{"formula": "Cs2KVF6", "sg": "Fm-3m", "xc": "r²SCAN+U", "remark": "the magnetic order is undecided", "maximum on-site magnetic moment [μ_B]": 1.54, "magnetisation μ_0M [T]": 0.13, "lowest energy among non-FM spin configurations, referenced to FM [meV per magnetic atom]": 0.0}
{"formula": "Ba2Pd4GaSn", "sg": "P-3m1", "xc": "r²SCAN+rVV10", "volume per atom [Å^3/atom]": 24.5}
{"formula": "BaSi2O5", "sg": "Cmc21", "xc": "PBE", "volume per atom [Å^3/atom]": 16.5, "experimental value": "BaSi2O5 (Pnma): volume 15.05 Å³/atom (diffraction)"}
{"formula": "CsMoF4", "sg": "Immm", "xc": "r2SCAN", "mass density [g/cm³]": 4.52, "E_coh [eV per atom]": 4.46}